Computed values

[HSE06] Ge₂Si (P2/m): calculated bandgap = 1.1 eV
[HSE03] GeSb₂Se₄ (R3m), sheet, 1 layer: calculated bandgap = 0.3 eV
[vdW-DF-C09] Co₂AlSi, (110) film, about 8 Å thick (on the ordered crystal's own axes), with In for the outermost Al: calculated bandgap = 0.0 eV
[PBEsol] RbCaCl₃ (11-20) (R3c), 3.8 Å film: calculated bandgap = 4.6 eV
[r2SCAN+D3(BJ)] Nb₃Ge₂ (100) (P4/mbm), 13.6 Å film: calculated bandgap = 0.0 eV
[PBEsol] Ag2Mn2TiSe6 (P-31m): calculated bandgap = 0.0 eV
[HSE06] Ca₃InN₃ (0001) (P6₃/m), 12.5 Å film: calculated bandgap = 1.6 eV
[HISS] Mn₂Fe (C2/m): calculated bandgap = 0.0 eV
[HSE06] CoVO₄ (C2/m): calculated bandgap = 3.4 eV
[HSE06] CaHf2Ir2 (Fmmm): calculated bandgap = 0.0 eV
[PBEsol] SrIrSi (P4/nmm), (100) surface, 10.2 Å film: calculated bandgap = 0.0 eV
[HSE06] CaCuSn (100) (P4/nmm), 4.4 Å film: calculated bandgap = 0.0 eV
[GW (G0W0@r2SCAN)] Sr₂NH (R-3m): calculated bandgap = 2.6 eV
[HSE06] Co₄ZnGa₃ (10-10) (R-3m), 5.8 Å film: calculated bandgap = 0.0 eV
[HSE06] Ti₃Pd₃Ge₂Si, (10-10) film, about 11 Å thick (on the ordered crystal's own axes), with Pt for the outermost Ge: calculated bandgap = 0.0 eV
[r²SCAN] YMoN3 (P21/m), (110) surface, 11.9 Å film: calculated bandgap = 1.6 eV
[BEEF-vdW] Ba₄S₃O (P-43m): calculated bandgap = 2.4 eV
[r2SCAN+D3(BJ)-ATM] ScAsSe (Pnma): calculated bandgap = 0.2 eV
[HSE06] SnHgS₂ (11-20) (P-3m1), 5.4 Å film: calculated bandgap = 1.5 eV
[HISS] Ir4Rh6NiPt3 (P1): calculated bandgap = 0.0 eV
[EV93] Cs2AgFeCl6 (Fm-3m) (remark: not the ground state): calculated bandgap = 0.4 eV; vs expt.: band gap = 1.6 eV (cubic double perovskite, UV-Vis diffuse reflectance)
[HSE06] Rh₂InSn (100) (I4/mmm), 8.7 Å film: calculated bandgap = 0.0 eV
[PBEsol] In₂Ga₂STe₅ (010) (Cm), 6.2 Å film (remark: doubtful: the cells may differ in a second way, such as a distortion that only some of them made, so their differences needn't come from the stated change): calculated bandgap = 1.0 eV
[HSE06] ordered Hg₀.₂Zn₀.₈Te (100) (Imm2), 4.3 Å film: calculated bandgap = 2.8 eV